Computed values

Within r2SCAN50, GaAl4N3O3 (space group Pmm2, #25) is found to have a calculated energy gap of 7.9 eV. Within optB86b-vdW, Cu2TiPt (space group Cmmm, #65) is found to have a density of electronic states g(E) within roughly 0.2 eV on either side of the Fermi level of 0.594 states/eV per atom and a ⟨vF⟩ of 3.670 10⁵ m/s. Within GW (G₀W₀@r2SCAN), ScGa5InN7 (space group R3m, #160) is found to have a calculated energy gap of 2.0 eV. RuPSe (space group P21/c) (on the lattice of RuAsSe) was studied in PBE0, where its calculated lowest direct band-gap energy E_dir equals 2.025 eV. Y2AsN (space group P4/mmm, #123) was studied in PBEsol (remark: without LO-TO splitting), where its ω_max(Γ) equals 294 cm⁻¹. Ta4CO3 (space group Pm-3m, #221) was studied in HSE06 (remark: doubtful: it includes the strain energy of another functional's geometry), where its formation energy equals -0.9 eV atom⁻¹. Within PET-OMat-S (machine-learned potential), InAl3BSb5 (space group R3m) is found to have a formation energy of 0.1 eV atom⁻¹. Within MGGAC, Ca2OS (space group R-3m, #166) is found to have an electron effective mass of 0.50 m₀. SnTiO3 (space group P21/m) was studied in r²SCAN, where its formation energy equals -2.5 eV atom⁻¹. L12 SnPt3 (+1% equibiaxial strain in (111), other strain components zero) was studied in r²SCAN (remark: without LO-TO splitting), where its ω_max(Γ) equals 162 cm⁻¹. Within PBEsol, CeLiGe (space group P63/mmc) is found to have a magnetic moment per atom of 0.2 μ_B/atom. Experimentally, unstrained CdCu2SiS4 (orthorhombic, Pmn21) has a band gap of 2.45 eV. wurtzite-stannite CdCu2SiS4 (under uniaxial strain of -0.75% in the [010] direction) was studied in GLLB-SC, where its calculated lowest direct band-gap energy E_dir equals 2.613 eV. Within r²SCAN, Mg2Cd3Te5 (space group R3m, #160) is found to have a formation energy of -0.8 eV atom⁻¹. Within PET-OMat-S (machine-learned potential), Li3NbS3Te (space group R3m) (+1% biaxial strain in the (0001) plane) is found to have a strain energy of 0.301 meV/atom and a mean in-plane stress (negative in compression) of 0.162 GPa. Within HSE06, L10 IrV (space group P4/mmm, #123) (+1% equibiaxial strain in (100), other strain components zero) is found to have a wavenumber of the lowest-lying optical phonon at the Brillouin zone centre (negative if imaginary) of 165.9 cm⁻¹. In experiments on unstrained AlRu2Nb (Fm-3m), the volume is 14.43 Å³/atom (diffraction). L21 AlRu2Nb (under uniaxial strain of +1% in the [111] direction) was studied in r²SCAN, where its cell volume per atom equals 15 Å³/atom.